Simulation summary

Compound  Space group  System  Theory  Remark  Result  experimental value
β-GaN  -  P = 3 GPa  r²SCAN  -  GH 113.3 GPa; E_Hill 287.9 GPa; elastic tensor component C11 293.9 GPa; elastic tensor component C12 166.5 GPa; elastic tensor component C44 166.6 GPa  GaN (F-43m): Young's modulus = 293 GPa (film, Berkovich nanoindentation), C12 = 149 GPa (film, 515 nm, 295 K, surface Brillouin scattering), C44 = 157.7 GPa (film, 515 nm, 295 K, surface Brillouin scattering); GaN (F-43m) at ambient pressure: C11 = 285 GPa (4.7 K, picosecond acoustics); GaN (wurtzite, P63mc) at ambient pressure: shear modulus = 121 GPa (single crystal, indentation)
ordered Hg₀.₂₅Zn₀.₇₅S  Cm  -  r²SCAN+D3(BJ)  -  formation enthalpy -0.81 eV/atom  -
Br1 Cl3 I2 Rb2 Sn1  Fmm2  -  HSE06  -  volume per atom 37.1 Å³/atom  -
Cu2 S5 Sr2 Th1  C2/m  -  PBEsol  -  lowest zone-center optical phonon frequency (negative if imaginary) 55.61 1/cm  -
Ir1 O4 Ta1  I4₁md  -  HSE06  -  compression modulus 271 GPa  -
C2 Ta1 V2  Immm  -  HSE06  -  θD^el 571.6 K  -
Br3 I3 K2 Li1 Sc1  Cm  -  LDA  doubtful: it includes the strain energy of another functional's geometry  formation enthalpy -1.81 eV/atom  -
pyrite-type SnO₂  Pa3̄  uniaxial [111] strain of +1%, laterally clamped  HSE06  -  calculated electronic band gap 2.54 eV  unstrained SnO2 (phase not stated): band gap = 3.6 eV (macroscopic bulk)
Cs1 K1 S1  R3̄m  -  r²SCAN  -  CBM effective mass 0.37 m_0  -
Cd1 O4 Sn1 Zn1  Imma  -  r²SCAN  -  unit-cell edge length a 6.171 Å; b 6.388 Å; c-axis lattice parameter 9.066 Å; ρ_calc 6.700 g cm⁻³; nearest-neighbor distance averaged over all atoms 2.055 Å  -
Ga1 Lu2  I4/mmm  in the Y₂Ga lattice  r²SCAN  -  (ρλ)_ab 15.01 10⁻¹⁶ Ω m²; c-axis resistivity–mean free path product 38.78 10⁻¹⁶ Ω m²  -
As2 B4 P1 Sb1  Pmm2  -  GFN1-xTB (tight binding)  -  volume per atom 13.5 Å³/atom  -
N3 Y4  Pm3̄m  -  SCAN+rVV10  -  calculated electronic band gap 0.00 eV  -
Ti3C2N  P-3m1  on the lattice of Zr3C2N  PBEsol  -  lowest zone-center optical phonon frequency (negative if imaginary) 38.55 1/cm  -
CdHg2S2Se  R3m  -  PET-OMAD-S (machine-learned potential)  -  volume per atom 26.2 Å³/atom  -
Au1 N1 Sr6  C2/m  -  r²SCAN+D3(BJ)  -  volume per atom 38.9 Å³/atom  -
S8 Sn1 Zr3  C2/m  -  r²SCAN+D3(BJ)  -  ρ_calc 3.924 g cm⁻³; nearest-neighbor distance averaged over all atoms 2.559 Å; unit-cell edge length a 24.27 Å; b 3.663 Å; c-axis lattice parameter 6.383 Å; conventional unit cell angle β 104.6 °  -
ilmenite-type CdGeO₃  -  -  HSE06  -  calculated electronic band gap 3.38 eV  -
Hf1 Ir1 Mg1 Zn1  F4̄3m  -  MS2  -  electronic density of states near the Fermi level (within about 0.2 eV) 0.541 states/eV per atom; ⟨vF⟩ 4.925 10⁵ m/s  -
Cu1 Na1 Se1  Cmcm  P = 4 GPa  r²SCAN+D3(BJ)-ATM  without LO-TO splitting  highest phonon wavenumber at q = 0 (without LO–TO splitting) 325 1/cm  -
SrAg  R-3m  -  vdW-DF-C09  -  formation enthalpy -0.17 eV/atom  -
C3 Hf1 Si2  Pmm2  -  r²SCAN  -  formation enthalpy -0.18 eV/atom  -
B2 Bi1 P1  R3m  -  AM05  -  formation enthalpy 0.41 eV/atom  -
Al2SSe2  C2/m  -  r²SCANh  -  calculated electronic band gap 2.93 eV  -